DFT results

| Formula | Space group | Functional | Result | experiment |
|---|---|---|---|---|
| BaTiN2 | P4/nmm | HISS | HISS-predicted energy gap 2.32 eV; offset of the lowest direct gap above the band gap calculated with HISS 0.29 eV | - |
| Al2SiSe | I-42d | HISS | HISS-predicted energy gap 2.03 eV; offset of the lowest direct gap above the band gap calculated with HISS 0.20 eV | - |
| AlS | R3m | HISS | HISS-predicted energy gap 2.57 eV; offset of the lowest direct gap above the band gap calculated with HISS 1.12 eV | - |
| In8As8ClF47 | P1 | HISS | HISS-predicted energy gap 4.65 eV | - |
| copper(I) tetrathiophosphate | Pmn21 | HISS | HISS-predicted energy gap 2.72 eV; offset of the lowest direct gap above the band gap calculated with HISS 0.19 eV | - |
| CuBe2InS4 | I-42m | HISS | HISS-predicted energy gap 3.44 eV; offset of the lowest direct gap above the band gap calculated with HISS 0.00 eV | - |
| Ga2Ba3O6 | I4/mmm | HISS | HISS-predicted energy gap 3.20 eV; offset of the lowest direct gap above the band gap calculated with HISS 0.49 eV | - |
| Al2CTe | I-42d | HISS | HISS-predicted energy gap 1.72 eV; offset of the lowest direct gap above the band gap calculated with HISS 0.00 eV | - |
| Cs2PtC2 | P-3m1 | HISS | HISS-predicted energy gap 2.14 eV; offset of the lowest direct gap above the band gap calculated with HISS 0.07 eV | - |
| CdBaO2 | Pnma | HISS | HISS-predicted energy gap 2.93 eV; offset of the lowest direct gap above the band gap calculated with HISS 0.13 eV | - |
| CdNaSbS3 | C2/c | HISS | HISS-predicted energy gap 2.74 eV; offset of the lowest direct gap above the band gap calculated with HISS 0.18 eV | - |
| defect chalcopyrite CdGa2S4 | I-4 | HISS | HISS-predicted energy gap 3.82 eV; offset of the lowest direct gap above the band gap calculated with HISS 0.00 eV | band gap = 3.44 eV (298 K, direct; nature of gap disputed, absorption) |
| elemental silicon | - | HISS | HISS-predicted energy gap 1.42 eV; offset of the lowest direct gap above the band gap calculated with HISS 2.28 eV | band gap = 1.1 eV (bulk) |
| Al2ZnSe2S2 | C2 | HISS | HISS-predicted energy gap 3.96 eV; offset of the lowest direct gap above the band gap calculated with HISS 0.10 eV | - |
| defect chalcopyrite zinc indium selenide | - | HISS | HISS-predicted energy gap 2.29 eV; offset of the lowest direct gap above the band gap calculated with HISS 0.00 eV | band gap = 1.82 eV |
| AgMgInSe3 | Cm | HISS | HISS-predicted energy gap 1.60 eV; offset of the lowest direct gap above the band gap calculated with HISS 0.03 eV | - |
| stannite CZSiS | I-42m | HISS | HISS-predicted energy gap 3.18 eV; offset of the lowest direct gap above the band gap calculated with HISS 0.00 eV | Cu2ZnSiS4 (α): band gap = 3.0 eV (approximate value) |
| Cu2CdSiSeS3 | Cm | HISS | HISS-predicted energy gap 2.63 eV; offset of the lowest direct gap above the band gap calculated with HISS 0.00 eV | - |
| CuHg2AlS4 | I-4 | HISS | HISS-predicted energy gap 1.82 eV; offset of the lowest direct gap above the band gap calculated with HISS 0.00 eV | - |
| CdAlSbTe | R3m | HISS | HISS-predicted energy gap 2.05 eV; offset of the lowest direct gap above the band gap calculated with HISS 0.00 eV | - |
| Cd3CaO4 | Cmmm | HISS | HISS-predicted energy gap 2.46 eV; offset of the lowest direct gap above the band gap calculated with HISS 0.00 eV | - |
| AlCd2AgO4 | I-42m | HISS | HISS-predicted energy gap 2.19 eV; offset of the lowest direct gap above the band gap calculated with HISS 0.44 eV | - |
| Al5Sb3Te3 | Pmm2 | HISS | HISS-predicted energy gap 1.76 eV; offset of the lowest direct gap above the band gap calculated with HISS 0.00 eV | - |
| CdMgSi2As4 | I-4 | HISS | HISS-predicted energy gap 2.14 eV; offset of the lowest direct gap above the band gap calculated with HISS 0.00 eV | - |